rev-vdW-DF2 run on Pb2NbO2(SeO3)2Cl [P21] finished: calculated smallest direct gap = 2.49 eV
optB86b-vdW run on orthorhombic silicon disulfide finished: calculated smallest direct gap = 2.93 eV
HSE run on beta-cadmium tellurite finished: calculated smallest direct gap = 3.98 eV
LC-ωPBE run on natrotantite (Na2Ta4O11), r²SCAN-relaxed geometry finished: calculated smallest direct gap = 10.68 eV; vs observed: smallest direct gap 4.5 eV (powder, UV-vis diffuse reflectance)
r2SCAN+D4 run on Cu2ZnGeSe4 [I-4] finished: calculated smallest direct gap = 0.35 eV; vs observed: band gap 1.38 eV (powder, diffuse reflectance)
G0W0@HSE06 run on 1T-platinum(IV) sulfide, cell and ions relaxed in r2SCAN+rVV10 finished: calculated smallest direct gap = 1.69 eV
HSE run on Cs2CuNbSe4 (cesium copper niobium selenide) [Fddd, #70] finished: calculated smallest direct gap = 2.91 eV
revTPSS run on euclase (BeAlSiO4(OH)) finished: calculated smallest direct gap = 5.78 eV
HSE06+D3 run on lanthanum copper oxyselenide [P4/nmm, #129] finished: calculated smallest direct gap = 2.66 eV; vs observed: band gap 2.8 eV (powder, diffuse reflectance absorption edge)
r2SCANh run on Ag2GeS3 [Cmc21, #36], r²SCAN-relaxed geometry finished: calculated smallest direct gap = 1.74 eV; vs observed: smallest direct gap 2.13 eV (powder, UV-vis diffuse reflectance)
G0W0@HSE06 run on Rb2Zn3(SeO3)4 [P21/c, #14], r²SCAN-relaxed geometry finished: calculated smallest direct gap = 7.48 eV
r2SCANh run on Cu3SbSe3 [Pnma, #62] finished: calculated smallest direct gap = 1.56 eV
r2SCAN+D3 run on layered LCO [R-3m, #166] finished: calculated smallest direct gap = 1.97 eV
G0W0@HSE06 run on CsErZnSe3 (cesium erbium zinc selenide) [Cmcm, #63], cell and ions relaxed in r2SCAN+rVV10 (remark: 4f levels left out) finished: calculated smallest direct gap = 4.06 eV; vs observed: optical gap 2.56 eV (for the face normal to the 10.9 Å axis, at an unstated temperature, by optical absorption, on a single crystal)
HSE run on CsBiGeS4 [P21/c, #14] finished: calculated smallest direct gap = 3.04 eV
HSE run on SbSBr [Pnma] finished: calculated smallest direct gap = 2.49 eV; vs observed: band gap 2.22 eV (SbSI type)
PBEsol-1/2 run on Ba3V2O8 [R-3m], on the r2SCAN structure finished: calculated smallest direct gap = 4.84 eV; vs observed: band gap 3.57 eV (powder, UV-vis diffuse reflectance)
r2SCANh run on strontium magnesium fluoride [P21, #4], r²SCAN-relaxed geometry finished: calculated smallest direct gap = 8.76 eV
RPBE run on Li2EuGeS4 [I-42m, #121] finished: calculated smallest direct gap = 0.26 eV
r2SCAN0 run on K4Ge(P2S6)2 [C2/c], on the r2SCAN+rVV10 structure finished: calculated smallest direct gap = 4.14 eV
optB88-vdW run on wittichenite BiCu3S3 finished: calculated smallest direct gap = 0.90 eV; vs observed: BiCu3S3 (P212121): smallest direct gap 1.18 eV (film, 80 K, optical absorption onset)
r2SCANh run on rock-salt calcium selenide [Fm-3m, #225] finished: calculated smallest direct gap = 4.09 eV; vs observed: smallest direct gap 4.9 eV (NaCl structure, 2 K, at X)
revPBE run on ZrSiO4 [I41/amd] finished: calculated smallest direct gap = 4.72 eV
r2SCAN0 run on lithium thiogermanate [Pnma, #62], r²SCAN-relaxed geometry finished: calculated smallest direct gap = 4.62 eV; vs observed: band gap 4.13 eV (orthorhombic)